Calculated properties

Ba5TeSe4 (Immm) by DFT (PBEsol) -> hole mass (harmonic mean over directions) 0.476 m_e, shear modulus (Hill average) 21.56 GPa, Young's modulus (Hill average) 54.41 GPa, Poisson's ratio (Hill average) 0.262, longitudinal speed of sound in a polycrystal 3.603 km/s
Mg2Zn5Se7 (R3m) by DFT (PBEsol) -> bulk modulus 59 GPa
Ba2CaCdC4O12 (Pm) by SevenNet-l3i5+D3(BJ) (machine-learned potential) -> lowest optical phonon at the zone centre (negative if imaginary) 53.69 cm⁻¹
powellite (calcium molybdate) by DFT (PBEsol) -> mean lattice thermal conductivity at 300 K 2.750 W/(m K), lattice thermal conductivity across the c axis at 300 K 2.815 W/(m K), lattice thermal conductivity along the c axis at 300 K 2.619 W/(m K), mean lattice thermal conductivity at 300 K with a single isotope of each element 2.774 W/(m K); vs observed: thermal conductivity 3.97 W/(m K) (298 K), thermal conductivity 3.95 W/(m K) (in the basal plane, 295 K, quoted from Flournoy and Brixner 1965), thermal conductivity 3.82 W/(m K) (along c, 295 K, quoted from Flournoy and Brixner 1965)
MgRh5 (R32) by DFT (r2SCAN) -> volume 14.0 Å³/atom
Mg3Ir2Ag (P4/mmm) by DFT (PBEsol) -> phonon-limited resistivity at 300 K 6.7 μΩ cm
LaYCN2O2 (P3m1) by DFT (r2SCAN) -> volume 15.3 Å³/atom
KYTe2 (R3m) by BLYP -> volume 38.5 Å³/atom
Zn5S2SeTe2 (R3m), +0.5% uniaxial strain along [1-100] by Stillinger-Weber (force field) -> lowest optical phonon at the zone centre (negative if imaginary) 42.48 cm⁻¹
h-BN (P63/mmc) by MN15 -> calculated band gap 7.02 eV; vs observed: band gap 6.4 eV (hexagonal, approximate)
CTe2 (Pa-3) by HSE06+D3 -> volume 39.7 Å³/atom
Zr2AgAuZn2 (P-6m2) by DFT (PBEsol) -> elastic constant C33 175.9 GPa, elastic constant C44 35.06 GPa, Poisson's ratio (Hill average) 0.314, longitudinal speed of sound in a polycrystal 4.477 km/s, transverse speed of sound in a polycrystal 2.332 km/s, elastic Debye temperature 300.9 K